Simulation summary

We ran LDA on AgCu5Sn2 in Pm (+0.8% uniaxial strain along [001]) and found that its N(E) within ~0.2 eV of EF is 0.259 states/eV per atom, its energy relative to the unstrained structure is 0.193 meV atom⁻¹ and its σ (uniaxial, tension positive) is 0.579 GPa.

We ran PBE on InAlPSb in Pmm2, #25 (at the lattice parameters of InAlAsSb) and found that its mean nearest-neighbor separation is 2.603 angstrom and its average nearest-neighbor distance at the 4-coordinate P site is 2.593 angstrom.

When Ga2AlP2As in P3m1, #156 is calculated with GW (G0W0 from PBE), the calculated minimum direct band gap is 2.157 eV.

When MnHgSe2 in R3m is calculated with r²SCAN (remark: not the ground state; doubtful), the N(E) within ~0.2 eV of EF is 0.009 states/eV per atom.

We ran LDA on Co4NiSi10 in R-3m, #166 and found that its a-axis lattice constant is 3.733 angstrom, its lattice parameter c is 45.78 angstrom, its crystal density is 5.186 g/cm3, its mean nearest-neighbor separation is 2.269 angstrom, its shortest bond length from Si to its first coordination sphere is 2.246 angstrom and its largest Si–ligand distance in the first coordination shell is 2.650 angstrom.

We ran rev-vdW-DF2 on TiGe in R-3m, #166 (at the lattice parameters of PbGe) and found that its N(E) within ~0.2 eV of EF is 1.279 states/eV per atom, its average electron speed at the Fermi level is 2.610 10⁵ m/s, its spin polarization ratio near the Fermi energy is 30.64 % and its largest on-site spin moment is 0.733 Bohr magnetons.

We ran HSEsol on Pb3Cd2S3Se2 in R3m, #160 and found that its calculated minimum direct band gap is 1.108 eV.

When Sc2BiFeO6 in Cm, #8 is calculated with PBEsol, the net magnetic moment μ is 0.5 μB/atom.

When SnSb2Te4 in R-3m, #166 (uniaxial strain ∥ [11-20]: -3.6%, transverse dimensions constant) is calculated with rev-vdW-DF2, the energy relative to the unstrained structure is 10.59 meV atom⁻¹ and the σ (uniaxial, tension positive) is -2.967 GPa.

When GdCo2GeSi in I4mm, #107 is calculated with MACE-MPA-0 (machine-learned potential), the C44 is 88.91 GPa.

We ran MACE-MPA-0 (machine-learned potential) on AgCu2Sb in P3m1 (+1.5% uniaxial strain along [11-20]) and found that its energy relative to the unstrained structure is -6.005 meV atom⁻¹ and its σ (uniaxial, tension positive) is 0.093 GPa.

When ScAlN2 in P3m1 is calculated with SevenNet-l3i5+D3(BJ) (machine-learned potential), the average volume per atom is 12 Å³/atom.

When CsTe2Se6 in R-3m is calculated with rSCAN (remark: doubtful: it includes the strain energy of another functional's geometry), the heat of formation is -0.1 eV atom⁻¹.

When GaAl3P3As in R3m, #160 (uniaxial [0001] strain of +1.2%) is calculated with LDA, the calculated bandgap is 1.2 eV.

We ran LAK on PbCaHfSnO6 in F-43m, #216 (remark: doubtful) and found that its conduction-band effective mass is 0.40 m₀.

We ran PBE+U on a two-dimensional structure of CrOI (remark: not the ground state) and found that its net magnetic moment μ is 1.0 μB/atom.

When pyrochlore AgTaO3 in Fd-3m, #227 is calculated with PET-MAD-S 1.6+D3(BJ) (machine-learned potential), the GH is 62.61 GPa, the aggregate Young's modulus Y (VRH) is 161.6 GPa, the C11 is 198.2 GPa, the C12 is 94.06 GPa, the C44 is 70.81 GPa and the Voigt-Reuss-Hill Poisson ratio ν_VRH is 0.291.

When YScIn2N4 in R-3m is calculated with PBEsol, the average volume per atom is 13 Å³/atom.

When Pd4Se3S5 in R3, #146 (+1.6% isotropic strain within the (0001) plane) is calculated with PBE, the average volume per atom is 19 Å³/atom.

When PbHg3Se2Te2 in R3m, #160 is calculated with PBE, the average volume per atom is 28 Å³/atom.

We ran HSE03 on HfSnO4 in P4/mmm, #123 and found that its calculated minimum direct band gap is 2.127 eV.

When CdSiNSb in P3m1, #156 is calculated with PBEsol0, the calculated bandgap is 0.8 eV.

Experiment gives LuFeO3 (Pnma) a volume of 10.94 Å³/atom (diffraction). When LuFeO3 in P63cm is calculated with PBE, the average volume per atom is 12 Å³/atom.

We ran PET-OMAD-S (machine-learned potential) on TiWAl6 in P4/mmm, #123 ((001) plane strained biaxially by -2.4%, remaining dimensions unchanged) (remark: without LO-TO splitting) and found that its highest optical phonon frequency at Γ is 404 cm⁻¹.

Experimentally, PtGe (Pnma) has a formation enthalpy of -90.79 kJ/mol, or -0.4705 eV/atom (direct synthesis calorimetry). We ran LDA on PtGe in P63mc, #186 and found that its heat of formation is -0.2 eV atom⁻¹.

We ran PBE on TiCd in R-3m, #166 and found that its N(E) within ~0.2 eV of EF is 0.916 states/eV per atom and its average electron speed at the Fermi level is 2.851 10⁵ m/s.

We ran MACE-MPA-0 (machine-learned potential) on Hf3ZrN4 in Pm-3m, #221 and found that its average volume per atom is 12 Å³/atom.

When D022 TaAl3 is calculated with vdW-DF-C09, the N(E) within ~0.2 eV of EF is 0.155 states/eV per atom and the average electron speed at the Fermi level is 3.441 10⁵ m/s.

We ran WC on TiNbN2 in P4/mmm and found that its N(E) within ~0.2 eV of EF is 0.464 states/eV per atom.

We ran optB86b-vdW on FeSb2 in I4/mcm, #140 and found that its N(E) within ~0.2 eV of EF is 0.851 states/eV per atom and its largest on-site spin moment is 1.321 Bohr magnetons.

When W3MoSe8 in Pmm2, #25 (+1.5% isotropic strain within the (010) plane) is calculated with PBE+D3(BJ), the largest Mo–ligand distance in the first coordination shell is 2.544 angstrom and the strain perpendicular to the (010) plane is -0.567 %.

When RuCu2Al6 in I4/mmm, #139 (+1.5% isotropic strain within the (001) plane) is calculated with PBEsol (remark: doubtful), the energy relative to the unstrained structure is 3.323 meV atom⁻¹.